Computed values

DFT-LDA gives Al3 Ga1 In2 N6 in P3m1, No. 156 a polycrystalline shear modulus in the Voigt-Reuss-Hill approximation of 152.6 GPa, a Hill Young's modulus EH of 377.3 GPa, an elastic tensor component C11 of 465.9 GPa, an elastic tensor component C12 of 143.5 GPa and an elastic tensor component C13 of 97.89 GPa.

In experiments on Te (P3221), the shear modulus is 16.67 GPa (A8, approximate), the Young's modulus is 41 GPa, the C11 is 32.6 GPa (at room temperature, on a single crystal), the C12 is 8.6 GPa (trigonal, single crystal), the C13 is 24.9 GPa (trigonal, single crystal, constant electric field) and the C33 is 71.7 GPa (trigonal, single crystal, 298 K). PET-MAD-S 1.6 (machine-learned potential) gives t-Te a polycrystalline shear modulus in the Voigt-Reuss-Hill approximation of 8.21 GPa, a Hill Young's modulus EH of 21.35 GPa, an elastic tensor component C11 of 22.61 GPa, an elastic tensor component C12 of 9.06 GPa, an elastic tensor component C13 of 17.69 GPa and an elastic tensor component C33 of 45.56 GPa.

PET-OMat-S (machine-learned potential) gives CeLaCu4 in F-43m a polycrystalline shear modulus in the Voigt-Reuss-Hill approximation of 17.21 GPa, a Hill Young's modulus EH of 47.95 GPa, an elastic tensor component C11 of 105.4 GPa, an elastic tensor component C12 of 59.54 GPa, an elastic tensor component C44 of 14.19 GPa and a Poisson's ratio (Hill) of 0.393.

When Mg1 O1 (Fm-3m) is measured, the shear modulus is 129 GPa, the Young's modulus is 310 GPa (ceramic, 298 K), the C11 is 286 GPa (single crystal, 298 K, adiabatic), the C12 is 95 GPa (cubic, single crystal, 298 K) and the C44 is 148 GPa (single crystal, 293 K, ultrasonic). GGA-PBE gives Mg1 O1 in Fm-3m, No. 225 a polycrystalline shear modulus in the Voigt-Reuss-Hill approximation of 116.9 GPa, a Hill Young's modulus EH of 279.3 GPa, an elastic tensor component C11 of 274.9 GPa, an elastic tensor component C12 of 91.46 GPa and an elastic tensor component C44 of 137.5 GPa.

SevenNet-0 (machine-learned potential) predicts that FeCoF4 in Cmmm has a polycrystalline shear modulus in the Voigt-Reuss-Hill approximation of 23.33 GPa and a Hill Young's modulus EH of 64.73 GPa.

PET-OMat-S (machine-learned potential) predicts that Hf3 N2 Ti1 in Cc, No. 9 has a polycrystalline shear modulus in the Voigt-Reuss-Hill approximation of 110.4 GPa and a Hill Young's modulus EH of 276.8 GPa.

GFN1-xTB (tight binding) predicts that Ti2C in Fd-3m has a polycrystalline shear modulus in the Voigt-Reuss-Hill approximation of 79.07 GPa, a Hill Young's modulus EH of 210.3 GPa, an elastic tensor component C11 of 303.0 GPa, an elastic tensor component C12 of 157.6 GPa and an elastic tensor component C44 of 83.63 GPa.

SevenNet-0 (machine-learned potential) gives As1 Ga1 La2 Pd2 in Imm2, No. 44 a polycrystalline shear modulus in the Voigt-Reuss-Hill approximation of 16.30 GPa and a Hill Young's modulus EH of 45.69 GPa.